DFT results

| Crystal | Space group | Case | measured | Method | Remark | Result |
|---|---|---|---|---|---|---|
| In4AlP4Sb | Imm2 | - | - | GAM | doubtful: the gap is so narrow that the bands may be inverted | electron effective mass m* 0.06 m0 |
| Sc3HfAg4 | I4/mmm | ordering with I4/mmm symmetry, 42% of pairs unlike | - | r2SCAN+SOC | doubtful: it includes the strain energy of another functional's geometry | ΔHf -0.2 eV atom⁻¹ |
| NbSnSi6C4Ge4 | Amm2 | - | - | PET-OMAD-S (machine-learned potential) | - | V/N 16 Å³ per atom |
| Na2PuCl6 | C2/m | - | - | PBEsol | doubtful | electron effective mass m* 6.22 m0 |
| Al2NbVO8 | Pmma | ε_biax = +2.4% in the (001) plane | - | HSE06 | - | theoretical Eg^dir 4.589 eV; strain energy per atom 4.240 meV per atom; average in-plane stress (tensile positive) 2.438 GPa |
| C10H8 | P21/c | - | - | r2SCAN+D3(BJ) | without LO-TO splitting | top zone-centre optical mode 3190 cm^-1 |
| MgLu2S3 | P-3m1 | - | - | HSE06 | - | DOS within ~0.2 eV of EF 0.209 states/eV per atom |
| cubic BTO | Pm-3m | - | - | PBEsol | doubtful | hole effective mass mh* harmonically averaged over directions 1.097 m0 |
| MnFe2Ni | P4/mmm | ε_biax = -1.6% in the (001) plane | - | MEAM (force field) | - | strain energy per atom 3.028 meV per atom; average in-plane stress (tensile positive) -2.640 GPa |
| MnCu4S5 | I-4 | ε_biax = -2% in the (001) plane | - | BEEF-vdW | doubtful: the smearing may have much effect on the result | total magnetic moment per atom 0.1 Bohr magnetons per atom |
| Mn3NiS6 | R-3 | - | - | PET-OMat-S (machine-learned potential) | - | c44 31.73 GPa; isotropic Poisson ratio (VRH) 0.217; longitudinal wave velocity of the polycrystalline aggregate 4.941 km/s; S-wave velocity of the polycrystalline material 2.971 km/s; θD^el 388.9 K |
| Mn2GeBr6 | C2/m | - | - | rVV10 | - | GH 10.33 GPa; aggregate Young's modulus Y (VRH) 26.90 GPa; maximum local spin moment 4.516 μ_B; isotropic Poisson ratio (VRH) 0.302 |
| KCdCrBr6 | P312 | - | - | HSE06 | - | total magnetic moment per atom 0.3 Bohr magnetons per atom |
| Co2Al2Ge | P-3m1 | - | - | r²SCAN | - | ΔHf -0.3 eV atom⁻¹ |
| Fe2Pt | C2/m | at 9 gigapascals | - | r²SCAN | - | theoretical band gap 0.0 eV |
| CdHfN2 | P3m1 | - | - | PET-OMAD-S+D3(BJ) (machine-learned potential) | - | softest optical mode frequency at q = 0 (negative if unstable) 64.99 cm^-1 |
| Ca2NiAu3Ga4 | P-4m2 | - | - | HSE06 | - | DOS within ~0.2 eV of EF 0.357 states/eV per atom |
| Ag4In3 | I4/mmm | - | - | r²SCAN | - | V/N 20 Å³ per atom |
| SnB2VO6 | R-3 | - | - | OFR2 | - | total magnetic moment per atom 0.1 Bohr magnetons per atom |
| Pd2CuSn | P4/mmm | at 6 gigapascals | - | HSE06 | - | softest optical mode frequency at q = 0 (negative if unstable) 113.4 cm^-1 |
| D019 V3Sn | - | ε_biax = -1.5% in the (0001) plane | unstrained V3Sn (P63/mmc): volume = 15.99 Å³/atom (diffraction) | r²SCAN | - | V/N 15 Å³ per atom |
| HfSi3C4 | P-43m | ordering with Imm2 symmetry, 50% of pairs unlike | - | PET-OMat-S (machine-learned potential) | - | bulk modulus 184 GPa |
| NaAgMnTe2 | Cm | at 0.5 gigapascals | - | HSE06 | - | total magnetic moment per atom 0.0 Bohr magnetons per atom |
| gray arsenic | - | ε_biax = -1.2% in the (0001) plane | - | LDA | - | strain energy per atom 2.992 meV per atom; average in-plane stress (tensile positive) -1.903 GPa |
| SrTaF7 | P21/m | - | - | r²SCAN | doubtful | electron effective mass m* 6.22 m0 |
| UCo3 | R-3m | ε_biax = +4.5% in the (0001) plane | - | PBEsol | - | DOS within ~0.4 eV of EF 1.855 states/eV per atom; strain energy per atom 62.36 meV per atom; average in-plane stress (tensile positive) 15.92 GPa |
| CdCu7O8 | P3m1 | - | - | r²SCAN | - | DOS within ~0.4 eV of EF 1.035 states/eV per atom |
| MgSc2Fe | P4/mmm | ε_biax = +2% in the (001) plane | - | TM | doubtful | average vF 3.047 10⁵ m/s; strain energy per atom 6.819 meV per atom |
| Pb2Sn2MgS5 | R3m | at 6 gigapascals | - | LDA | - | DOS within ~0.2 eV of EF 0.038 states/eV per atom |
| MgSn2Sb2 | Cmc21 | - | - | PET-MAD-S 1.6 (machine-learned potential) | - | GH 13.37 GPa; aggregate Young's modulus Y (VRH) 35.50 GPa; isotropic Poisson ratio (VRH) 0.328; longitudinal wave velocity of the polycrystalline aggregate 3.002 km/s; S-wave velocity of the polycrystalline material 1.518 km/s; θD^el 165.0 K |
| Zr2Sn2S5Se3 | P3m1 | at 2 GPa | - | PET-MAD-S 1.6+D3(BJ) (machine-learned potential) | - | V/N 23 Å³ per atom |
| BaMnS2O8 | R-3 | - | - | PBEsol | - | total magnetic moment per atom 0.4 Bohr magnetons per atom |